DFT results

SevenNet-l3i5 (machine-learned potential) predicts that PtPdGe2 (Pmc21) has a bulk modulus B of 121 GPa.

PET-MAD-S 1.6 (machine-learned potential) predicts that GaAlN2 (R3m) has a lowest Γ-point phonon frequency excluding acoustic modes (imaginary reported as negative) of 186.3 cm^-1.

GW (G0W0@PBEsol) gives SnGe3Se4 (Pm) (under uniaxial strain of -1% in the [100] direction) a calculated bandgap energy of 0.79 eV.

GGA-PBEsol predicts that SiGe (P3m1) (under uniaxial strain of +3.6% in the [11-20] direction) has a unit-cell edge length a of 3.925 Å, a unit cell dimension c of 12.79 Å, a ρ of 3.832 g/cm3, a mean nearest-neighbour distance of 2.387 Å, a shortest Ge–X distance (X in the first shell) of 2.404 Å and a longest Ge bond length in the first coordination shell of 2.472 Å.

r²SCAN gives HgPbF6 (P4/mmm) a near-Fermi-level density of states (DOS, window half-width ≈ 0.2 eV) of 0.125 states/eV per atom.

GGA-PBE predicts that SnHfSi2O8 (Cmmm) (on the lattice of SnGeSi2O8) (remark: without LO-TO splitting) has a maximum zone-center phonon frequency (no LO-TO splitting) of 924 cm^-1.

GW (G0W0@PBE) gives Hf2SSe3 (P3m1) (-0.5% (0001) biaxial strain) a calculated bandgap energy of 0.87 eV. When unstrained Hf2SSe3 (alloy, P-3m1) is measured, the band gap is 1.35 eV (300 K, optical absorption edge).

r²SCAN gives InAlSb2 (P3m1) (+1% (0001) biaxial strain) (remark: without LO-TO splitting) a maximum zone-center phonon frequency (no LO-TO splitting) of 306 cm^-1.